r2SCAN run on Mo-Al-Rh compound Mo₂AlRh [P4/mmm, tetragonal] finished: average DOS within approximately ±0.2 eV of the Fermi level = 0.577 states/eV per atom, average Fermi velocity = 3.592 10⁵ m/s, isotropically averaged Drude plasma energy = 5.024 eV, Drude ħω_p (ab-plane component) = 5.393 eV, Drude ħω_p (c-axis component) = 4.189 eV, direction-averaged ρλ = 10.43 10⁻¹⁶ Ω m²
HISS run on titanium molybdenum silicide (TiMoSi) [P4/nmm, tetragonal] finished: average DOS within approximately ±0.2 eV of the Fermi level = 0.462 states/eV per atom
MACE-MPA-0 (machine-learned potential) run on Ni₂Sr₂SiGe₅ [Amm2, orthorhombic] finished: speed of sound (shear waves, polycrystal) = 2.562 km/s, Debye temperature from elastic constants = 316.9 K
LDA+SOC run on Mg₃Ba₃Sb₂AsH₃ [R3, rhombohedral] finished: direction-averaged hole mass mh (harmonic mean) = 0.464 m_0
r2SCAN run on cesium mercury telluride (Cs₂HgTe₂) [I4/mmm, tetragonal] finished: ΔEf = -0.9 eV per atom
revTPSS run on scandium zinc nitride (Sc₃ZnN) [P6₃/m, hexagonal] (remark: doubtful: it includes the strain energy of another functional's geometry) finished: ΔEf = -0.9 eV per atom
r2SCAN run on lutetium bismuth telluride (Lu₂BiTe) [R3̄m, rhombohedral] (remark: without LO-TO splitting) finished: highest Γ-point phonon frequency = 136 cm^-1
r2SCAN run on rutile TiO2 [P42/mnm] finished: atomic volume = 10 Å3/atom [experimental value: volume 10.41 Å³/atom (diffraction)]